formula  space group  system  experimental value  theory  remark  result
monoclinic SnGe₂SiO₈  P2, no. 3  neutral germanium vacancy (site 2 of 2), 24-atom simulation cell, with respect to the elemental phases  -  DFT (LDA)  doubtful: it includes the strain energy of another functional's geometry  defect formation enthalpy ΔHf 11.90 eV
IrCoGeSi  -  film with its surfaces parallel to the (100) planes, ca. 14 Å thick, in the ordered crystal's own setting, outermost Ge sites occupied by Pd  -  DFT (r2SCAN)  -  magnetic moment per atom 0.28 μB per atom
hcp Au  P6₃/mmc, no. 194  substitutional platinum impurity, substituted fraction x = 1/36  -  DFT (PBE)  -  DOS near EF (about ±0.4 eV) 0.288 states/eV per atom
monoclinic Pb₆S₅Se(1 0 0) surface  C2/m, no. 12  film thickness 12.8 Å  -  DFT (PBE)  -  electron affinity (EA) 3.43 eV
trigonal In₂AlP₃(112̄0) surface  P3m1, no. 156  film thickness 4.1 Å  -  DFT (PBEsol)  -  nearest-neighbor distance averaged over all atoms 2.394 Å; film thickness (nucleus to nucleus) 2.656 Å; shortest nearest-neighbor distance 2.297 Å
MgCd2ZnO4  Pm  neutral O interstitial, 32-atom cell, from the pure elements  -  DFT (PBEsol)  -  defect formation enthalpy ΔHf 1.01 eV
orthorhombic Fe₃CoNi₃  Imm2, no. 44  -  -  MEAM (force field)  -  mean atomic volume 11.4 A^3/atom
TiCo6Si2Ge4  P-6m2  -  -  DFT (PBEsol)  -  calculated energy gap 0.00 eV
monoclinic PtPdTe₂Se₂  Pm, no. 6  two-dimensional crystal, 1L  -  PBE+D3(BJ)  doubtful  electron affinity (EA) 5.00 eV
tetragonal Ag₂InGaSe₄(1 0 0) surface  I4̄, no. 82  film thickness 12.0 Å  bulk AgGa0.5In0.5Se2 (alloy, I-42d): band gap 1.4 eV (optical transmission edge)  HSE06@PBE  -  calculated smallest valence-to-conduction band gap at the same k-point 1.462 eV
trigonal MgZn₂O₃  P3m1, no. 156  -  -  DFT (LDA)  -  cell parameter a 3.194 Å; c-axis lattice parameter 7.774 Å
TiAsCl  P3m1  S substituting for Cl, under -1% of biaxial strain in the (0001) plane, 11.1% S  -  PBE+D3(BJ)  -  cell parameter a 3.422 Å; c-axis lattice parameter 5.900 Å; average distance from the dopant site to its 3 nearest neighbors 2.407 Å; volumetric strain based on volume per atom -0.694 %
orthorhombic SnSi₃  Cmcm, no. 63  -  -  HSE06@PBE  -  calculated smallest valence-to-conduction band gap at the same k-point 0.989 eV
cubic SrF2  Fm-3m  neutral Sr vacancy, 24-atom cell  -  DFT (PBEsol)  -  M_tot per cell 2 Bohr magnetons; largest local spin magnetic moment μ_spin 0.172 Bohr magnetons
Sc3InN4  P4/mmm  (110) surface, 6.8 Å film  -  r2SCAN+D3(BJ)-ATM  -  VBM depth below vacuum 4.02 eV
hexagonal AuAg₃(0001) surface  P6₃/mmc, no. 194  film thickness 7.1 Å  -  DFT (LDA)  doubtful  DOS near EF (about ±0.2 eV) 0.510 states/eV per atom